How well do first-principles methods describe C5H6BrClN4 (C2/c)?

Volume
- calculated, r²SCAN+rVV10: 10.85 Å³/atom
- lab: 11.18 Å³/atom (120 K, diffraction)